| compound | symmetry | case | lab value | method | remark | result |
|---|---|---|---|---|---|---|
| TiRhCuSi2 | I-4m2 | - | - | revTPSS | - | DOS near E_F (about ±0.2 eV) 0.419 states/eV per atom |
| iridium trifluoride | R-3c | - | formation enthalpy = -1013 kJ/mol for Ir2F6 (0 K) | LDA | - | formation energy -1.48 eV/atom |
| ScGaCu2O4 | P-3m1 | (1+1) SL | - | r²SCAN | - | formation energy -2.05 eV/atom |
| Sr2ZnSeO6 | Fm-3m | - | - | mBJ | - | hole effective mass (harmonic mean over directions) 1.387 m_e |
| MgHfCu2 | P4/mmm | - | - | vdW-DF3-opt2 | - | DOS near E_F (about ±0.2 eV) 0.667 states/eV per atom; average Fermi velocity 4.466 10⁵ m/s |
| SrAuSn2Si | I4mm | - | - | r2SCAN+rVV10 | - | average volume per atom 24.2 A^3/atom |
| ZrPd2Cu | I4/mmm | - | - | r²SCAN | - | ρλ figure of merit for basal-plane transport 14.10 10⁻¹⁶ Ω m²; ρ × λ parallel to the c axis 13.44 10⁻¹⁶ Ω m² |
| PtPdCuSn | I-4m2 | - | - | MACE-MPA-0 (machine-learned potential) | - | formation energy -0.39 eV/atom |
| orthorhombic Ag3Sn | - | under biaxial strain of +2% in the (001) plane, other dimensions fixed | - | r²SCAN | - | DOS near E_F (about ±0.2 eV) 0.251 states/eV per atom; strain energy per atom 8.591 meV per atom; half-trace of the in-plane stress tensor (compression negative) 3.407 GPa |
| HfNb2Mo | P4/mmm | - | - | GGA-PBEsol | - | C13 122.2 GPa; C33 233.2 GPa; C44 39.86 GPa; Poisson's ratio (Voigt–Reuss–Hill average) 0.361; speed of sound (longitudinal, polycrystalline) 4.719 km s⁻¹; transverse wave speed c_T in a polycrystalline solid 2.203 km s⁻¹ |
| ordered Al0.5In0.5P0.25As0.25Sb0.5 | Cm | ε_[100] = -1%, uniaxial | - | HSE | - | minimum optical phonon frequency ω_min at the Γ point (imaginary modes negative) 40.48 cm^-1 |
| barium sulfate | Cmcm | - | - | GGA-PBEsol | doubtful | hole effective mass (harmonic mean over directions) 5.562 m_e |